compound & space group & case & functional & remark & result & experiment \\
\hline
HfTi2SiO8 & Pm & - & DFT-PBEsol & - & volume 10.2 Å³/atom & - \\
silicon dioxide & I$\bar{4}$2d, #122 & at 8 GPa & PBE+D3(BJ) & - & volume 11.5 Å³/atom & SiO2 (P3221) at ambient pressure: volume = 12.54 Å³/atom (diffraction) \\
Cs$_2$LiPb$_3$I$_9$ & P$\bar{3}$m1, #164 & - & revPBE & doubtful: it includes the strain energy of another functional's geometry & ΔH$_f$ -0.92 eV/atom & - \\
ordered In$_{0.5}$Ga$_{0.5}$Se & - & 2D sheet, +2% uniaxial strain along a shortest lattice vector & DFT-PBEsol & doubtful & ionization potential (IP) 6.01 eV & - \\
ordered Zr$_{0.5}$Ti$_{0.5}$O$_2$ & I$\bar{4}$m2, #119 & +0.8% biaxial strain in the (001) plane & DFT-PBE & - & calculated E$_g$ 2.13 eV & unstrained Zr0.5Ti0.5O2 (alloy, Pbcn): band gap = 3.65 eV (diffuse reflectance at room temperature) \\
Li$_6$Hf$_2$S$_7$ & C2/c, #15 & - & SevenNet-0 (machine-learned potential) & - & incompressibility 45 GPa & - \\
hafnium orthosilicate & C2/m, #12 & - & DFT-PBEsol & - & ⟨d$_{NN}$⟩ (Si site, 6-fold coordination) 1.920 angstrom & - \\
Sr$_2$ZrTiO$_6$ & I4/m, #87 & -0.75% uniaxial strain along [110] & DFT-HSE06 & - & calculated E$_g$ 4.15 eV & - \\
Fe3NiN & Pm-3m & - & DFT-PBEsol & - & spin polarization around the Fermi energy -44.66 %; highest spin moment of any atom 2.269 μ_B & - \\
ZnSnO3 & C2/m & +2% uniaxial strain along [010], other dimensions held & DFT-PBEsol & - & calculated lowest direct bandgap 0.679 eV & unstrained ZnSnO3 (R-3): band gap = 3.7 eV (powder, optical absorption) \\
BaHgF$_4$ & R$\bar{3}$m, #166 & - & GW (G0W0@PBE) & - & calculated E$_g$ 4.36 eV & - \\
BaPbTi$_2$O$_6$ & Amm2, #38 & -0.75% biaxial strain in the (001) plane & DFT-PBEsol & doubtful & hole effective mass (harmonic mean over directions) 1.195 m₀ & - \\